Simulation summary

[HSE06 hybrid DFT] Sr2OI2 [Ibam]: calculated smallest direct gap = 4.50 eV
[r2SCAN meta-GGA] Rb2HgPdF6 [Fm-3m, cubic]: calculated smallest direct gap = 1.17 eV
[HSE06 hybrid DFT] CsPb2InO6 [C2/m, monoclinic]: calculated smallest direct gap = 2.95 eV
[HSE06 hybrid DFT] In2AlAs3 [I-4m2, tetragonal]: calculated smallest direct gap = 1.13 eV
[r2SCAN meta-GGA] ScMgAlC2 [P3m1]: calculated smallest direct gap = 2.04 eV
[DFT (PBE)] scheelite-type CaMoO4 [I4_1/a, tetragonal]: calculated smallest direct gap = 3.39 eV [experiment: band gap = 3.87 eV (powder, optical band gap)]
[HSE06 hybrid DFT] MnThF6 [Cmmm]: calculated smallest direct gap = 7.43 eV
[HSE06 hybrid DFT] LiAcTeF2 [R-3m]: calculated smallest direct gap = 3.98 eV, ρ = 6.51 g cm⁻³, E_hull (compound itself excluded from the hull) = 19 meV/atom
[r2SCAN meta-GGA] BaSrTi2O6 [Fm-3m]: calculated smallest direct gap = 2.21 eV [experiment: BaSrTi2O6 (alloy, Pm-3m): smallest direct gap = 3.96 eV (film, optical transmittance)]
[HSE06 hybrid DFT] CaMg4GeSb2 [R-3m, rhombohedral]: calculated smallest direct gap = 1.57 eV
[PBE0] BiSbF6 [Cm, monoclinic]: calculated smallest direct gap = 7.07 eV, ρ = 5.45 g cm⁻³, E_hull (compound itself excluded from the hull) = 38 meV/atom
[HSE06 hybrid DFT] Ba3SbBr3 [Pm-3m]: calculated smallest direct gap = 1.55 eV
[HSE06 hybrid DFT] Ra2BaWO6 [Fm-3m, cubic]: calculated smallest direct gap = 4.10 eV
[HSE06 hybrid DFT] MgAl3TiN5 [R3m, rhombohedral]: calculated smallest direct gap = 2.84 eV, ρ = 3.64 g cm⁻³, E_hull (compound itself excluded from the hull) = 58 meV/atom
[HSE06 hybrid DFT] NaSr5Si2Bi [Imm2, orthorhombic]: calculated smallest direct gap = 1.05 eV, calculated Eg (with SOC) = 1.01 eV
[r2SCAN+rVV10] Tl2BrCl [Fm-3m, cubic]: calculated smallest direct gap = 2.21 eV
[r2SCANh] CaHgO2 [R-3m, rhombohedral]: calculated smallest direct gap = 4.09 eV, ρ = 6.59 g cm⁻³, E_hull (compound itself excluded from the hull) = -111 meV/atom
[HSE06 hybrid DFT] BeHF [Pmna]: calculated smallest direct gap = 7.34 eV
[HSE06 hybrid DFT] AuSiP [P2_13, cubic]: calculated smallest direct gap = 1.51 eV
[HSE06 hybrid DFT] Cs2AgTaS4 [Fddd, orthorhombic]: calculated smallest direct gap = 3.64 eV
[r2SCAN+rVV10] K2PdBr4 [P4/mmm]: calculated smallest direct gap = 1.37 eV [experiment: optical gap = 1.82 eV (single crystal, 8 K, optical absorption)]
[r2SCAN meta-GGA] NaSiH2 [P-3m1, trigonal]: calculated smallest direct gap = 2.02 eV
[HSE06 hybrid DFT] BaZrN2 [P4/nmm]: calculated smallest direct gap = 2.04 eV [experiment: smallest direct gap = 1.99 eV (298 K, diffuse reflectance)]
[r2SCAN0] CaF2 [Fm-3m]: calculated smallest direct gap = 10.94 eV, ρ = 3.26 g cm⁻³ [experiment: smallest direct gap = 12.1 eV (far-UV reflectance), density = 3.18 g/cm³ (cubic, 293 K)]
[HSE06 hybrid DFT] LiBeOF [P-3m1, trigonal]: calculated smallest direct gap = 9.71 eV
[HSE06 hybrid DFT] Ra3AsI3 [Pmmm, orthorhombic]: calculated smallest direct gap = 1.82 eV
[r2SCAN+U] NaCrF4 [P21/c]: calculated smallest direct gap = 3.27 eV
[r2SCAN+U] BaNi3O6 [P-31m]: calculated smallest direct gap = 1.18 eV
[HSE06 hybrid DFT] HgTh2N2S2 [C2/m, monoclinic]: calculated smallest direct gap = 2.71 eV
[HSE06 hybrid DFT] BaAg2TiSe4 [P2/c, monoclinic]: calculated smallest direct gap = 2.12 eV
[HSE06 hybrid DFT] Tl2HgSb2Te5 [R3m, rhombohedral]: calculated smallest direct gap = 0.82 eV
[HSE06 hybrid DFT] CaAc2S4 [Pbam]: calculated smallest direct gap = 2.45 eV